r2SCAN predicts that a (101) slab of La2NiAl4Ge2 (#139) (4.1 Å film) has a theoretical Eg of 0.00 eV.
HSE06 predicts that the (10-11) surface of Mg2PbF6 (P-31m) (10.3 Å film) has a theoretical Eg of 6.34 eV.
r2SCAN+SOC predicts that a (110) slab of TiRhCu (#107) (6.7 Å film) has a theoretical Eg of 0.00 eV.
LDA gives a (101) slab of WRu3Si2 (#123) (11.0 Å film) a theoretical Eg of 0.00 eV.
When bulk Mn3Pt (cubic L1_2, Pm-3m) is measured, the band gap is 0 eV (metallic, no gap). HSE06 predicts that a (311) slab of Mn3Pt (#221) (5.4 Å film) has a theoretical Eg of 0.00 eV.
HSE06 gives a (100) slab of MoPt4 (#87) (6.2 Å film) a theoretical Eg of 0.00 eV.
r2SCAN gives a (001) slab of ZrPdIn2 (#63) (10.4 Å film) a theoretical Eg of 0.00 eV.
HSE06 predicts that ZrNb2N (#129) has a theoretical Eg of 0.00 eV.
Experimentally, GdAlO3 (Pnma) has an optical gap of 7.08 eV (host exciton energy). HSE12s gives GdAlO3 perovskite (#62) a theoretical Eg of 7.04 eV.
HSE06 gives a (111) slab of Ni6Zn2N (#225) (16.6 Å film) a theoretical Eg of 0.00 eV.
HSE06 predicts that a (110) slab of Ti2CoCu (#225) (8.4 Å film) has a theoretical Eg of 0.00 eV.
optB88-vdW predicts that NiPd7B4 (#8) has a theoretical Eg of 0.00 eV.